Calculated properties

Task: estimate the MACE-MPA-0 (machine-learned potential) result for Ca2LaTaO6 [C2/m] (remark: without LO-TO splitting).
Answer: highest-frequency Γ mode without LO–TO splitting 733 cm⁻¹

Q: What does r2SCAN+D3(BJ) give for monoclinic Ga<sub>2</sub>Fr<sub>2</sub>P<sub>2</sub>O [#12] (remark: without LO-TO splitting)?
A: The highest-frequency Γ mode without LO–TO splitting is 650 cm⁻¹.

Task: estimate the PET-MAD-S 1.6 (machine-learned potential) result for trigonal AlIn<sub>5</sub>P<sub>6</sub> [#156] (remark: without LO-TO splitting).
Answer: highest-frequency Γ mode without LO–TO splitting 436 cm⁻¹

Task: estimate the PET-OMAD-S+D3(BJ) (machine-learned potential) result for InS [R-3m] (-3% biaxial strain in the (0001) plane, other dimensions held) (remark: without LO-TO splitting).
Answer: highest-frequency Γ mode without LO–TO splitting 333 cm⁻¹
In the lab, unstrained InS (Pnnm) shows a highest zone-centre phonon of 317.6 cm⁻¹ (single crystal, 300 K, Raman scattering).